DFT results

- orthorhombic K₂Se₃ in Pnma: HSE06@PBE calculated smallest direct gap 1.831 eV
- Hf₂SSe₃, sheet: HSE06 hybrid DFT electron affinity 4.77 eV
- cubic ScNbFe₄ in F4̄3m: SevenNet-0 (machine-learned potential) formation energy -0.28 eV per atom
- orthorhombic Zr₂NbN₃ in Immm: LAK density of states within about 0.2 eV of the Fermi level 0.344 states/eV per atom
- NiAs-type NiBi in P6₃/mmc, +2% strain along the [0001] axis, no transverse cell relaxation: r2SCAN meta-GGA density of states within about 0.2 eV of the Fermi level 0.620 states/eV per atom, mean Fermi velocity 6.428 10⁵ m/s, energy relative to the unstrained cell 3.170 meV/atom, uniaxial stress, positive in tension 2.603 GPa
- tetragonal MoB: rev-vdW-DF2 volume 10.3 Å³ per atom [observed: volume = 10.23 Å³/atom (diffraction)]
- cubic ZrFe₂C in Fm3̄m: MACE-MPA-0 (machine-learned potential) elastic constant C11 121.6 GPa, elastic constant C12 177.5 GPa, elastic constant C44 -272.2 GPa
- rhombohedral KAsF₆ in R3̄: DFT (PBE) (remark: without LO-TO splitting) highest zone-center phonon frequency 644 cm⁻¹
- cubic NbN in Fm3̄m: MS2 density of states within about 0.2 eV of the Fermi level 0.432 states/eV per atom, mean Fermi velocity 8.922 10⁵ m/s
- rhombohedral Si₂GeSn in R3m: DFT (PBE) density of states within about 0.2 eV of the Fermi level 0.062 states/eV per atom
- trigonal Te in P3₁21, under +1.5% shear between [11̄00] and [112̄0]: DFT-LDA energy relative to the unstrained cell 0.478 meV/atom, shear stress 0.334 GPa
- In2GaAlS6 in P-6m2, at 1 GPa: DFT (PBEsol) lattice constant a 3.932 Å, lattice constant c 15.24 Å, density 4.221 g/cm³, mean distance to the nearest neighbour 2.419 Å, shortest distance from Ga to its first shell of neighbours 2.270 Å, longest distance from Ga to its first shell of neighbours 2.488 Å
- antifluorite Mg₂Sn in Fm3̄m: DFT (PBE) shear modulus (Hill average) 26.01 GPa, Young's modulus (Hill average) 64.34 GPa, elastic constant C11 69.44 GPa, elastic constant C12 26.36 GPa, elastic constant C44 29.51 GPa, Poisson's ratio (Hill average) 0.237 [observed: shear modulus = 34.2 GPa (Voigt average from measured stiffnesses), C11 = 82.4 GPa (300 K), C12 = 20.8 GPa (300 K), C44 = 36.6 GPa]
- GaAlP2 in P3m1, P3m1 order with 38% unlike pairs: DFT (PBE) lattice constant a 3.884 Å, lattice constant c 25.55 Å, density 3.157 g/cm³, mean distance to the nearest neighbour 2.381 Å
- tetragonal Ge₂ZrTiO₆ in P4/mmm, external pressure of 8 GPa: DFT (PBE) volume 12.4 Å³ per atom
- HgGeTe₂, sheet, +1.2% equibiaxial in-plane strain: RPBE energy relative to the unstrained cell 1.872 meV/atom, mean in-plane stress, positive in tension 0.595 N/m